DFT results

SiO2(001) [P41212]/SnO2(100) interface | r²SCAN+rVV10 | work of separation 2.05 J/m² | shortest distance across 1.67 Å | interface dipole 3.73 eV
Mg2Pd8P (P4/mmm), (112) surface | r2SCAN | work function 4.7 eV
NdTe(100)/SiC(110) [F-43m] | r²SCAN+rVV10 with HSE06 band edges (remark: this method failed a lab check: a barrier's change between two metals on one substrate; 4f levels left out) | electron barrier 0.829 eV | hole barrier 1.39 eV
Fm-3m NaCl(100) on Pmn21 AgCu2PS4(010) | r²SCAN+rVV10 | work of separation 0.248 J/m² | shortest distance across 3.02 Å | interface dipole -0.132 eV
Mo0.25W0.75Te2 on WSeS | r²SCAN+rVV10 | binding energy 17.6 meV/Å² | spacing 3.63 Å | interface dipole -0.0948 eV
L21 Ni2TaAl, partner: Al(111) | r²SCAN+rVV10 | work of adhesion to Al(111) by r2SCAN+rVV10 3.36 J/m² | wetting ratio with Al(111) by r2SCAN+rVV10 1.53 | energy of the interface with Al(111) by r2SCAN+rVV10 0.21 J/m²
CuSn/amorphous HfO2 | r2SCAN (remark: a learned potential made the glass) | work function of the parted electrode 4.30 eV | unrelaxed work of separation 0.366 J/m²
Fm-3m ZrN(100) on Fm-3m CaO(100) | r²SCAN+rVV10 (remark: this method failed a lab check: work of separation) | work of separation 2.55 J/m²
B2 Cr1 (R-3m) | r2SCAN | shear modulus 251 GPa | Young's modulus 580 GPa; vs lab value: B2 Cr1 (P6/mmm): shear modulus 175 GPa (single crystal, 300 K, rectangular parallelepiped resonance), Young's modulus 540 GPa
Rh(100)/SrTiO3(100) | r²SCAN+rVV10 with HSE06 band edges (remark: this method failed a lab check: a barrier's change between two metals on one substrate) | electron barrier 0.597 eV | hole barrier 2.74 eV; vs lab value: Rh on SrTiO3: Schottky barrier for electrons 0.1 eV (n-type, in hydrogen atmosphere)
P42/mnm MgF2(101) on R-3m Sr3P2O8(0001) | r²SCAN+rVV10 | work of separation 0.579 J/m² | shortest distance across 2.55 Å | interface dipole 0.543 eV
HfB12(110)/GaP(110) | r²SCAN+rVV10 with HSE06 band edges (remark: this method failed a lab check: a barrier's change between two metals on one substrate) | electron barrier 1.34 eV | hole barrier 0.871 eV
Sb(0001)/hexagonal Si3N4(10-10) interface | r²SCAN+rVV10 | shortest distance across 2.11 Å | interface dipole -0.882 eV
MgBr2(0001)/HfS2(0001) interface | r²SCAN+rVV10 | work of separation 0.204 J/m² | shortest distance across 3.50 Å | interface dipole -0.0420 eV
IrO2(101)/rhombohedral LaAlO3(0001) interface, coincidence cell 4 | r²SCAN+rVV10 | shortest distance across 2.00 Å | interface dipole 2.14 eV
W5Si3(101)/CuBS2(101) interface | r²SCAN+rVV10 (remark: this method failed a lab check: work of separation) | work of separation 2.26 J/m²
PbSe(110) on top of LaYO3(001) | r²SCAN+rVV10 with HSE06 band edges | valence offset (film less substrate) 1.90 eV | conduction offset (film less substrate) -4.14 eV
PdSi(011)/cubic ZnS(100) | r²SCAN+rVV10 with HSE06 band edges (remark: this method failed a lab check: a barrier's change between two metals on one substrate) | electron barrier 1.28 eV | hole barrier 2.12 eV
YB6(111)/hexagonal GaN(11-20) | r²SCAN+rVV10 with HSE06 band edges (remark: this method failed a lab check: a barrier's change between two metals on one substrate) | electron barrier 1.40 eV | hole barrier 1.80 eV
Fm-3m BaF2(111) on Immm CsO(010) | r²SCAN+rVV10 with HSE06 band edges | valence offset (film less substrate) -4.99 eV | conduction offset (film less substrate) 0.615 eV
SrF2(110)/Cu3TaSe4(110) interface | r²SCAN+rVV10 | work of separation 0.547 J/m² | shortest distance across 1.95 Å | interface dipole -1.01 eV
In2 N1 Zr6 (Fm-3m) | r2SCAN | density 7.19 g/cm³ | energy above competing phases 79 meV/atom | cohesive energy 5.50 eV/atom | states at Fermi level 0.91 per eV per atom
SnS2(0001) on top of WSe2(0001) | r²SCAN+rVV10 with HSE06 band edges | valence offset (film less substrate) -1.88 eV | conduction offset (film less substrate) -1.01 eV
Ta2B(001)/LiOH(001) interface | r²SCAN+rVV10 | shortest distance across 2.13 Å | interface dipole 4.29 eV
GaS(0001) on top of InSiTe3(0001) | r²SCAN+rVV10 with HSE06 band edges | valence offset (film less substrate) -0.611 eV | conduction offset (film less substrate) 0.794 eV
TiS3 monolayer/Al(111) interface | r²SCAN+rVV10 with HSE06 band edges (remark: the sheet didn't stay whole; this method failed a lab check: a barrier's change between two contacts, against spectra) | electron barrier 0.167 eV | hole barrier 0.948 eV
B2 Cr1 V3 (Amm2), partner: MgO(001), face: (0 0 1) | r2SCAN | work of adhesion to MgO(001) by r2SCAN 2.37 J/m² | wetting ratio with MgO(001) by r2SCAN 0.38
Ru(0001) deposited on C-terminated MoC(0001) | r²SCAN+rVV10 | work of separation 6.78 J/m² | work of adhesion (at most twice the metal's surface energy) 6.48 J/m² | contact angle 0 degrees | spacing 1.37 Å
ZrN/Ge(110) stack | r2SCAN | interface energy 1.38 J/m²
ZnTe(110)/CsPbCl3(100) interface | r²SCAN+rVV10 | work of separation 0.315 J/m² | shortest distance across 2.33 Å | interface dipole 0.974 eV
Hf2 Si1 V3 (P63/mmc) | PBEsol | shear modulus 48 GPa | Young's modulus 131 GPa
SrS(100) on top of Al4CO4(010) | r²SCAN+rVV10 with HSE06 band edges | valence offset (film less substrate) 1.99 eV | conduction offset (film less substrate) 0.202 eV